Simulation summary

| Crystal | Symmetry | System | Theory | Remark | Result | experimental value |
|---|---|---|---|---|---|---|
| SO₂ | P2₁2₁2₁ | P = 8 GPa | HSE06+D3(BJ) | without LO-TO splitting | highest phonon wavenumber at q = 0 (without LO–TO splitting) 1373 1/cm | SO2 (Aea2) at ambient pressure: highest zone-centre phonon = 1322 cm⁻¹ (infrared absorption) |
| LaAg₃AuIn | R3m | - | r2SCAN meta-GGA | - | formation energy from the elements -0.37 eV atom⁻¹ | - |
| RbMoF₆ | R3̄ | - | r2SCAN meta-GGA | without LO-TO splitting | highest phonon wavenumber at q = 0 (without LO–TO splitting) 670 1/cm | - |
| NiAu₅ | Cmmm | - | EAM (force field) | - | K0 167 GPa | - |
| CsKTe | F-43m | - | DFT-LDA | - | V/N 48.1 Å^3/atom | - |
| NbVW | I4mm | - | r2SCAN+rVV10 | - | electronic density of states near the Fermi level (within about 0.2 eV) 1.044 states/eV per atom; Fermi-surface average of vF 4.485 10⁵ m/s | - |
| Nb2VFe3Ir3Ni3 | P-1 | - | SevenNet-l3i5 (machine-learned potential) | - | V/N 13.2 Å^3/atom | - |
| C₃IN | P2₁/m | - | DFT-LDA | - | V/N 19.4 Å^3/atom | - |
| SrLaFe₂O₆ | Fm3̄m | - | r2SCAN meta-GGA | - | electronic density of states near the Fermi level (within about 0.4 eV) 0.235 states/eV per atom; spin polarization P close to the Fermi level -17.55 %; frequency of the highest optical mode at Γ in the computed cell 586.9 1/cm; maximum local spin moment 3.471 μ_B | - |
| CaAuAl | P4/nmm | - | r2SCAN meta-GGA | - | electronic density of states near the Fermi level (within about 0.2 eV) 0.474 states/eV per atom; orientationally averaged unscreened plasma frequency 5.409 eV; Drude ħω_p (ab-plane component) 6.354 eV; c-axis Drude plasma frequency 2.648 eV; directionally averaged resistivity–mean free path product 12.72 10⁻¹⁶ Ω m²; (ρλ)_ab 9.436 10⁻¹⁶ Ω m² | - |
| YSc₃O₈ | Cm | - | DFT-LDA | - | calculated band gap 3.39 eV | - |
| CrB-type NiB | - | - | r2SCAN meta-GGA | - | EPC constant λ 0.228; electron mean free path at 300 K 12.20 nm | - |
| Zn₂GeSiSb₄ | I4̄ | - | SCAN | doubtful: it includes the strain energy of another functional's geometry | formation energy from the elements 0.02 eV atom⁻¹ | - |
| Mn₂SnNi₉ | P3̄m1 | - | r2SCAN meta-GGA | without LO-TO splitting | highest phonon wavenumber at q = 0 (without LO–TO splitting) 300 1/cm | - |
| Cr3Si-type Mo₃Pt | - | - | DFT (PBEsol) | without LO-TO splitting | highest phonon wavenumber at q = 0 (without LO–TO splitting) 263 1/cm | - |
| Ba₆NaCd₂In₃ | Immm | - | PET-OMAD-S (machine-learned potential) | without LO-TO splitting | highest phonon wavenumber at q = 0 (without LO–TO splitting) 120 1/cm | - |